Q: What does LDA give for Ti₃MoAl₂ (P-3m1)?
A: The volume is 15 Å³ per atom.

Task: estimate the r²SCAN result for Mg₂ZnCd₃Se₃Te₃ (Cm).
Answer: volume 30 Å³ per atom

Q: What does HSE06 give for Hf3Al5B (R32)?
A: The volume is 16 Å³ per atom.

Task: estimate the GGA-PBEsol result for MnO2 (Pnnm) (at 4.5 GPa).
Answer: volume 9 Å³ per atom
Experiment gives MnO2 (P42/mnm) at ambient pressure a volume of 9.26 Å³/atom (diffraction).

Q: What does LDA give for BaSrAuZn (R3m)?
A: The volume is 33 Å³ per atom.

Q: What does HSE06 give for Al₂BP₃ (Imm2)?
A: The volume is 17 Å³ per atom.

Q: What does GGA-PBEsol give for CaSnTe2 (P4/mmm) (-4.5% biaxial strain in the (001) plane)?
A: The volume is 29 Å³ per atom.

Task: estimate the SG4 result for InAl (Pmmn).
Answer: volume 22 Å³ per atom

Q: What does r²SCAN give for MgY₂F₈ (C2/m) (uniaxial [010] strain of +1.5%)?
A: The volume is 13 Å³ per atom.

Q: What does LDA give for Hg₄SSeTe₂ (Amm2)?
A: The volume is 30 Å³ per atom.

Q: What does r²SCAN give for Li₂Zn₂AsP (Cm)?
A: The volume is 16 Å³ per atom.

Q: What does MACE-MPA-0 (machine-learned potential) give for NaRhSe2 (R-3m)?
A: The volume is 21 Å³ per atom.